Computed values

At the RPBE level, scheelite ZrGeO4 shows an isotropic shear modulus of 75.5 GPa, an isotropic Young's modulus of 199 GPa, an isotropic Poisson's ratio of 0.319, an elastic constant C11 of 360 GPa, an elastic constant C12 of 151 GPa and an elastic constant C13 of 111 GPa.
In experiments on TmZn (Pm-3m), the shear modulus is 38.1 GPa (single crystal, 300 K, Hill average of measured single-crystal elastic constants), the Young's modulus is 97 GPa (single crystal, 300 K, Hill average of measured single-crystal elastic constants), the Poisson's ratio is 0.27 (single crystal, 300 K, Hill average of measured single-crystal elastic constants), the C11 is 103 GPa (300 K) and the C12 is 55.23 GPa (300 K). At the revPBE+D3 level, TmZn [Pm-3m] shows an isotropic shear modulus of 39.3 GPa, an isotropic Young's modulus of 99.5 GPa, an isotropic Poisson's ratio of 0.267, an elastic constant C11 of 102 GPa, an elastic constant C12 of 55.7 GPa and an elastic constant C13 of 55.7 GPa.
As measured, AlAs (F-43m) has a shear modulus of 44 GPa, a Young's modulus of 116 GPa, a Poisson's ratio of 0.26 (zincblende), a C11 of 119.3 GPa (zinc blende, 300 K) and a C12 of 57.5 GPa (zincblende). At the vdW-DF-cx level, zincblende AlAs [F-43m, No. 216] shows an isotropic shear modulus of 40.1 GPa, an isotropic Young's modulus of 101 GPa, an isotropic Poisson's ratio of 0.262, an elastic constant C11 of 107 GPa, an elastic constant C12 of 53.1 GPa and an elastic constant C13 of 53.1 GPa.
Measurements on Cu3SbSe4 (I-42m) find a shear modulus of 19 GPa (298 K), a Young's modulus of 53 GPa (298 K) and a Poisson's ratio of 0.3 (polycrystal, 96.6% dense, 295 K, from measured sound velocities). At the AM05 level, permingeatite (Cu3SbSe4) shows an isotropic shear modulus of 22.4 GPa, an isotropic Young's modulus of 60.4 GPa, an isotropic Poisson's ratio of 0.347, an elastic constant C11 of 86.1 GPa, an elastic constant C12 of 56.6 GPa and an elastic constant C13 of 56.1 GPa.
According to PBEsol, thenardite-type Cd2SiO4 has an isotropic shear modulus of 41.8 GPa, an isotropic Young's modulus of 113 GPa, an isotropic Poisson's ratio of 0.349, an elastic constant C11 of 184 GPa, an elastic constant C12 of 67.4 GPa and an elastic constant C13 of 134 GPa.
At the rVV10 level, szomolnokite (FeSO4·H2O) [C2/c, No. 15] shows an isotropic shear modulus of 25.2 GPa, an isotropic Young's modulus of 65.4 GPa, an isotropic Poisson's ratio of 0.300, an elastic constant C11 of 131 GPa, an elastic constant C12 of 60.6 GPa and an elastic constant C13 of 36.0 GPa.
Experimentally, CoPt3 (Pm-3m) has a C11 of 297 GPa (L12 ordered (Cu3Au type), single crystal, 300 K, inelastic neutron scattering). According to AM05, CoPt3 [Pm-3m] has an isotropic shear modulus of 111 GPa, an isotropic Young's modulus of 291 GPa, an isotropic Poisson's ratio of 0.309, an elastic constant C11 of 361 GPa, an elastic constant C12 of 200 GPa and an elastic constant C13 of 200 GPa.
In experiments on AgGaSe2 (I-42d), the C11 is 80.1 GPa (inelastic neutron scattering), the C12 is 51.6 GPa (inelastic neutron scattering) and the C13 is 52.6 GPa (inelastic neutron scattering). According to vdW-DF2, chalcopyrite AgGaSe2 [I-42d] has an isotropic shear modulus of 13.9 GPa, an isotropic Young's modulus of 37.4 GPa, an isotropic Poisson's ratio of 0.344, an elastic constant C11 of 54.5 GPa, an elastic constant C12 of 34.3 GPa and an elastic constant C13 of 34.1 GPa.
At the optB86b-vdW level, Ru3Ba4O10 [Cmce, No. 64] shows an isotropic shear modulus of 46.5 GPa, an isotropic Young's modulus of 122 GPa, an isotropic Poisson's ratio of 0.314, an elastic constant C11 of 180 GPa, an elastic constant C12 of 76.6 GPa and an elastic constant C13 of 71.3 GPa.
Experiment gives In (I4/mmm) a shear modulus of 3.68 GPa (A6), a Young's modulus of 10.4 GPa (293 K), a Poisson's ratio of 0.45 (cast), a C11 of 45.35 GPa (tetragonal, single crystal, 300 K, adiabatic), a C12 of 39.5 GPa (single crystal, 293 K) and a C13 of 40.5 GPa (single crystal, 293 K). According to PBEsol, In [I4/mmm] has an isotropic shear modulus of 8.45 GPa, an isotropic Young's modulus of 23.8 GPa, an isotropic Poisson's ratio of 0.412, an elastic constant C11 of 69.0 GPa, an elastic constant C12 of 28.2 GPa and an elastic constant C13 of 39.5 GPa.
At the revPBE level, NaCaB5O6(OH)6·5H2O [P-1, No. 2] shows an isotropic shear modulus of 12.6 GPa, an isotropic Young's modulus of 30.9 GPa, an isotropic Poisson's ratio of 0.227, an elastic constant C11 of 44.9 GPa, an elastic constant C12 of 5.8 GPa and an elastic constant C13 of 3.4 GPa.
At the rVV10 level, NdScO3 [Pnma] shows an isotropic shear modulus of 82.3 GPa, an isotropic Young's modulus of 211 GPa, an isotropic Poisson's ratio of 0.283, an elastic constant C11 of 268 GPa, an elastic constant C12 of 108 GPa and an elastic constant C13 of 121 GPa.
At the LAK level, ilmenite TiFeO3 [R-3, No. 148] shows an isotropic shear modulus of 74.8 GPa, an isotropic Young's modulus of 199 GPa, an isotropic Poisson's ratio of 0.331, an elastic constant C11 of 345 GPa, an elastic constant C12 of 151 GPa and an elastic constant C13 of 133 GPa.
According to r²SCAN+rVV10, CsSCN [Pnma, No. 62] has an isotropic shear modulus of 5.99 GPa, an isotropic Young's modulus of 16.0 GPa, an isotropic Poisson's ratio of 0.338, an elastic constant C11 of 21.1 GPa, an elastic constant C12 of 8.6 GPa and an elastic constant C13 of 18.0 GPa.
Experiment gives CaF2 (Fm-3m) a shear modulus of 42.5 GPa (fluorite), a Young's modulus of 99 GPa (polycrystal), a Poisson's ratio of 0.29 (fluorite), a C11 of 163.8 GPa (fluorite, single crystal, bending and torsion) and a C12 of 46.8 GPa. At the r2SCAN level, CaF2 [Fm-3m] shows an isotropic shear modulus of 44.3 GPa, an isotropic Young's modulus of 114 GPa, an isotropic Poisson's ratio of 0.288, an elastic constant C11 of 172 GPa, an elastic constant C12 of 48.6 GPa and an elastic constant C13 of 48.6 GPa.
As measured, CaMgSiO4 (Pnma) has a shear modulus of 55.2 GPa (monticellite (olivine), single crystal, 298 K, isotropic average). According to revPBE, monticellite (CaMgSiO4) [Pnma] has an isotropic shear modulus of 51.2 GPa, an isotropic Young's modulus of 129 GPa, an isotropic Poisson's ratio of 0.264, an elastic constant C11 of 134 GPa, an elastic constant C12 of 64.2 GPa and an elastic constant C13 of 48.2 GPa.
Measurements on NiFe2O4 (Fd-3m) find a shear modulus of 73.4 GPa (polycrystal, 298 K), a Young's modulus of 180 GPa and a Poisson's ratio of 0.327 (polycrystal, 298 K). At the r²SCAN0 level, inverse spinel NiFe2O4 [Imma] shows an isotropic shear modulus of 84.4 GPa, an isotropic Young's modulus of 224 GPa and an isotropic Poisson's ratio of 0.326.
When SnHf2C (P63/mmc) is measured, the Young's modulus is 237 GPa. According to LDA, SnHf2C MAX phase [P6_3/mmc, No. 194] has an isotropic shear modulus of 96.6 GPa, an isotropic Young's modulus of 241 GPa, an isotropic Poisson's ratio of 0.246, an elastic constant C11 of 271 GPa, an elastic constant C12 of 71.6 GPa and an elastic constant C13 of 117 GPa.
In experiments on AgLa (Pm-3m), the C11 is 60.3 GPa (270 K, elastic constant measurement) and the C12 is 43.2 GPa (270 K, elastic constant measurement). At the SCAN level, CsCl-type AgLa [Pm-3m, No. 221] shows an isotropic shear modulus of 20.9 GPa, an isotropic Young's modulus of 56.0 GPa, an isotropic Poisson's ratio of 0.343, an elastic constant C11 of 83.3 GPa, an elastic constant C12 of 47.3 GPa and an elastic constant C13 of 47.3 GPa.
When Ta (Im-3m) is measured, the shear modulus is 68.9 GPa (293 K, isotropic aggregate), the Young's modulus is 185 GPa (bcc, 293 K), the Poisson's ratio is 0.342 (bcc), the C11 is 261 GPa (cubic, single crystal, 298 K, adiabatic) and the C12 is 154.46 GPa (cubic, single crystal, 298 K). According to HSEsol, α-Ta has an isotropic shear modulus of 73.4 GPa, an isotropic Young's modulus of 198 GPa, an isotropic Poisson's ratio of 0.347, an elastic constant C11 of 294 GPa, an elastic constant C12 of 175 GPa and an elastic constant C13 of 175 GPa.
According to r²SCAN+D4, cubic elpasolite MnKCs2F6 has an isotropic shear modulus of 19.2 GPa, an isotropic Young's modulus of 49.6 GPa and an isotropic Poisson's ratio of 0.295.
Measurements on TlCl (Pm-3m) find a shear modulus of 9.43 GPa (CsCl type, 298 K, Hill average from single-crystal constants, ultrasonic pulse), a Young's modulus of 25 GPa, a Poisson's ratio of 0.33, a C11 of 40.1 GPa (single crystal) and a C12 of 15.3 GPa (single crystal). At the PBE level, TlCl [Pm-3m] shows an isotropic shear modulus of 7.77 GPa, an isotropic Young's modulus of 20.9 GPa, an isotropic Poisson's ratio of 0.343, an elastic constant C11 of 40.0 GPa, an elastic constant C12 of 13.2 GPa and an elastic constant C13 of 13.2 GPa.
When Be2C (Fm-3m) is measured, the Young's modulus is 350 GPa (cubic, 293 K) and the Poisson's ratio is 0.1. At the PBE+D3 level, Be2C [Fm-3m] shows an isotropic shear modulus of 252 GPa, an isotropic Young's modulus of 543 GPa, an isotropic Poisson's ratio of 0.0772, an elastic constant C11 of 603 GPa, an elastic constant C12 of 19.4 GPa and an elastic constant C13 of 19.4 GPa.
According to optB88-vdW, skutterudite Fe4CeP12 has an isotropic shear modulus of 130 GPa, an isotropic Young's modulus of 304 GPa, an isotropic Poisson's ratio of 0.168, an elastic constant C11 of 339 GPa, an elastic constant C12 of 59.4 GPa and an elastic constant C13 of 59.4 GPa.
At the vdW-DF2 level, eulytite (Bi4Si3O12) shows an isotropic shear modulus of 48.0 GPa, an isotropic Young's modulus of 114 GPa, an isotropic Poisson's ratio of 0.183, an elastic constant C11 of 129 GPa, an elastic constant C12 of 25.0 GPa and an elastic constant C13 of 25.0 GPa.
According to PBE, Zn2Ca [Imma, No. 74] has an isotropic shear modulus of 23.6 GPa, an isotropic Young's modulus of 60.1 GPa, an isotropic Poisson's ratio of 0.274, an elastic constant C11 of 99.8 GPa, an elastic constant C12 of 14.1 GPa and an elastic constant C13 of 33.3 GPa.
According to PBE0, reedmergnerite (NaSi3BO8) has an isotropic shear modulus of 49.9 GPa, an isotropic Young's modulus of 122 GPa, an isotropic Poisson's ratio of 0.222, an elastic constant C11 of 227 GPa, an elastic constant C12 of 12.0 GPa and an elastic constant C13 of 48.8 GPa.
At the r²SCAN+rVV10 level, Ti2GeC MAX phase [P63/mmc] shows an isotropic shear modulus of 117 GPa, an isotropic Young's modulus of 285 GPa, an isotropic Poisson's ratio of 0.221, an elastic constant C11 of 311 GPa, an elastic constant C12 of 84.1 GPa and an elastic constant C13 of 106 GPa.
In experiments on PbS (Fm-3m), the shear modulus is 32.6 GPa (galena), the Young's modulus is 70.2 GPa (rock salt, ultrasonic sound velocity), the Poisson's ratio is 0.28 (galena, isotropic mean value for mineral), the C11 is 127 GPa (galena, single crystal, 298 K) and the C12 is 28.9 GPa (galena, 298 K). According to HSE06, galena (PbS) [Fm-3m] has an isotropic shear modulus of 33.1 GPa, an isotropic Young's modulus of 83.3 GPa, an isotropic Poisson's ratio of 0.260, an elastic constant C11 of 138 GPa, an elastic constant C12 of 18.1 GPa and an elastic constant C13 of 18.1 GPa.
According to r²SCANh, ferroelectric NaNO2 has an isotropic shear modulus of 13.3 GPa, an isotropic Young's modulus of 34.9 GPa, an isotropic Poisson's ratio of 0.311, an elastic constant C11 of 37.8 GPa, an elastic constant C12 of 24.6 GPa and an elastic constant C13 of 11.8 GPa.
At the vdW-DF2 level, VNaSi2O6 [C2/c, No. 15] shows an isotropic shear modulus of 66.8 GPa, an isotropic Young's modulus of 167 GPa, an isotropic Poisson's ratio of 0.248, an elastic constant C11 of 202 GPa, an elastic constant C12 of 80.0 GPa and an elastic constant C13 of 47.9 GPa.
As measured, Sn3Ce (Pm-3m) has a Young's modulus of 69 GPa (nanoindentation) and a C11 of 81 GPa. At the BEEF-vdW level, Sn3Ce [Pm-3m, No. 221] shows an isotropic shear modulus of 30.4 GPa, an isotropic Young's modulus of 76.6 GPa, an isotropic Poisson's ratio of 0.258, an elastic constant C11 of 81.1 GPa, an elastic constant C12 of 38.6 GPa and an elastic constant C13 of 38.6 GPa.